Calculated properties

MgBeS2 (I-42d) by r2SCAN shifted to the HSE06 gap -> refractive index at 589 nm (E ⊥ c) 2.16, refractive index along the c axis at 589 nm 2.15
orthorhombic InCl (Cmcm) by r2SCAN+rVV10 shifted to the HSE06 gap -> RI at 589 nm (along a) 2.61, RI at 589 nm (along b) 2.83, refractive index along the c axis at 589 nm 3.13
monoclinic MnGa₂Br₆Cl₂ (C2/m) by r2SCAN+U+rVV10 shifted to the HSE06 gap -> n(589 nm) nearly ⊥ ab 1.86, RI at 589 nm (along b) 1.87, refractive index at 589 nm in a direction 9° from the a axis 1.93
hexagonal NiCN₂ (P6₃/mmc) by r2SCAN shifted to the HSE06 gap -> refractive index at 589 nm (E ⊥ c) 2.04, refractive index along the c axis at 589 nm 3.46
SrVHTeO6 (P21/c) by r2SCAN shifted to the HSE06 gap -> n (λ = 589 nm, E at 41° to c) 1.96, refractive index at 589 nm in a direction 30° from the a axis 1.98, RI at 589 nm (along b) 2.04
monoclinic Tb(IO₃)₃ (P2₁/c) by r2SCAN shifted to the HSE06 gap -> RI at 589 nm (along b) 2.00, n (λ = 589 nm, E at 7° to c) 2.04, principal refractive index at 589 nm (axis close to the bc-plane normal) 2.12
triclinic TlAgHg₂Cl₈ (P-1) by r2SCAN+rVV10 shifted to the HSE06 gap -> refractive index n at 42° from [010] (λ = 589 nm) 2.04, refractive index at 589 nm in a direction 33° from the a axis 2.13, n (λ = 589 nm, E at 37° to c) 2.24
monoclinic PON (Cc) by r2SCAN shifted to the HSE06 gap -> RI at 589 nm (along b) 1.76, refractive index at 589 nm in a direction 23° from the a axis 1.80, n (λ = 589 nm, E at 15° to c) 1.87
Gd2Ge2O7 (P41212) by r2SCAN shifted to the HSE06 gap -> refractive index at 589 nm (E ⊥ c) 1.88, refractive index along the c axis at 589 nm 1.86; vs observed: Gd2Ge2O7 (phase not stated): refractive index = 1.922
triclinic C₁₀H₂₈Cl₄P₄Si (P-1) by r2SCAN+rVV10 shifted to the HSE06 gap -> refractive index n at 29° from [010] (λ = 589 nm) 1.73, refractive index at 589 nm in a direction 32° from the a axis 1.76, n (λ = 589 nm, E at 29° to c) 1.78
PbAtF (P4/nmm) by r2SCAN shifted to the HSE06 gap + spin-orbit coupling -> refractive index at 589 nm (E ⊥ c) 3.47, refractive index along the c axis at 589 nm 2.67
triclinic C₄H₁₀N₈O₆ (P-1) by r2SCAN+rVV10 shifted to the HSE06 gap -> refractive index n at 34° from [010] (λ = 589 nm) 1.46, n (λ = 589 nm, E at 7° to c) 2.02, refractive index at 589 nm in a direction 40° from the a axis 2.11
monoclinic Cu₅(SeO₃)₄Cl₂ (P2₁/c) by r2SCAN shifted to the HSE06 gap -> RI at 589 nm (along b) 1.95, n (λ = 589 nm, E at 44° to c) 1.97, refractive index at 589 nm in a direction 45° from the a axis 2.13
Mg3As2 (R-3c) by r2SCAN shifted to the HSE06 gap -> refractive index at 589 nm (E ⊥ c) 3.32, refractive index along the c axis at 589 nm 3.37
monoclinic Na₃HO (P2₁/m) by r2SCAN shifted to the HSE06 gap -> RI at 589 nm (along b) 1.65, n (λ = 589 nm, E at 33° to c) 1.70, refractive index at 589 nm in a direction 37° from the a axis 1.71
SrCuZn2F8 (Cmmm) by r2SCAN shifted to the HSE06 gap -> RI at 589 nm (along a) 1.48, RI at 589 nm (along b) 1.43, refractive index along the c axis at 589 nm 1.49
C10H8N12O2Zn2 (C2/c) by r2SCAN+rVV10 shifted to the HSE06 gap -> RI at 589 nm (along a) 1.59, refractive index at 589 nm normal to the ab plane 1.99, RI at 589 nm (along b) 2.06
monoclinic NaY(PO₄)F (C2/m) by r2SCAN shifted to the HSE06 gap -> refractive index at 589 nm in a direction 46° from the a axis 1.64, RI at 589 nm (along b) 1.65, n (λ = 589 nm, E at 30° to c) 1.67
tetragonal RaPbF₄ (P4/nmm) by r2SCAN+rVV10 shifted to the HSE06 gap -> refractive index at 589 nm (E ⊥ c) 1.78, refractive index along the c axis at 589 nm 1.76
triclinic Cu₃Nb₂O₈ (P-1) by r2SCAN shifted to the HSE06 gap -> refractive index at 589 nm in a direction 49° from the a axis 1.98, n (λ = 589 nm, E at 37° to c) 2.11, refractive index at 589 nm in a direction 46° from the a axis 2.22
monoclinic Tl₄GeS₄ (Cc) by r2SCAN+rVV10 shifted to the HSE06 gap -> n (λ = 589 nm, E at 9° to c) 3.03, principal refractive index at 589 nm (axis close to the bc-plane normal) 3.11, RI at 589 nm (along b) 3.21
monoclinic Sr₆ZnOs₂O₁₂ (C2/m) by r2SCAN shifted to the HSE06 gap -> refractive index at 589 nm normal to the ab plane 2.14, RI at 589 nm (along a) 2.50, RI at 589 nm (along b) 2.52
monoclinic C₂₀H₂₂F₄O₆S₂ (C2) by r2SCAN+rVV10 shifted to the HSE06 gap -> n (λ = 589 nm, E at 10° to c) 1.59, RI at 589 nm (along b) 1.70, refractive index at 589 nm in a direction 17° from the a axis 1.78
thenardite-type Ag₂SO₄ by r2SCAN shifted to the HSE06 gap -> RI at 589 nm (along a) 1.85, RI at 589 nm (along b) 1.82, refractive index along the c axis at 589 nm 1.81; vs observed: refractive index = 1.758
C20H18N4NiO6 (P-1) by r2SCAN+rVV10 shifted to the HSE06 gap -> n (λ = 589 nm, E at 47° to c) 1.60, refractive index n at 20° from [010] (λ = 589 nm) 1.88, n (λ = 589 nm, E at 43° to c) 2.03
orthorhombic CoCO₃ (Cmcm) by r2SCAN+U shifted to the HSE06 gap -> RI at 589 nm (along a) 1.68, RI at 589 nm (along b) 1.89, refractive index along the c axis at 589 nm 1.87; vs observed: CoCO3 (R-3c): refractive index = 1.855 (at 589 nm, in the basal plane), refractive index = 1.6 (at 589 nm, along c, 298 K)
Tl3IF2 (P21/m) by r2SCAN+rVV10 shifted to the HSE06 gap -> refractive index at 589 nm in a direction 14° from the a axis 2.38, RI at 589 nm (along b) 2.38, n (λ = 589 nm, E at 23° to c) 2.45
orthorhombic InGaSeS₂ (Cmc2₁) by r2SCAN+rVV10 shifted to the HSE06 gap -> RI at 589 nm (along a) 2.77, RI at 589 nm (along b) 2.70, refractive index along the c axis at 589 nm 2.79
monoclinic Tl₂PbNpS₄ (P2/m) by r2SCAN+rVV10 shifted to the HSE06 gap -> n (λ = 589 nm, E at 33° to c) 3.07, RI at 589 nm (along b) 3.16, refractive index at 589 nm in a direction 15° from the a axis 3.21
orthorhombic MgVO₃ (Pnma) by r2SCAN+U shifted to the HSE06 gap -> RI at 589 nm (along a) 3.13, RI at 589 nm (along b) 2.46, refractive index along the c axis at 589 nm 3.04
monoclinic C₇H₈N₂OS (P2₁/c) by r2SCAN+rVV10 shifted to the HSE06 gap -> RI at 589 nm (along b) 1.69, refractive index at 589 nm in a direction 24° from the a axis 1.77, n (λ = 589 nm, E at 17° to c) 2.00
Ca2Mn(BO3)2 (P-1) by r2SCAN+U shifted to the HSE06 gap -> n (λ = 589 nm, E at 45° to c) 1.75, refractive index n at 15° from [010] (λ = 589 nm) 1.80, refractive index at 589 nm in a direction 22° from the a axis 1.81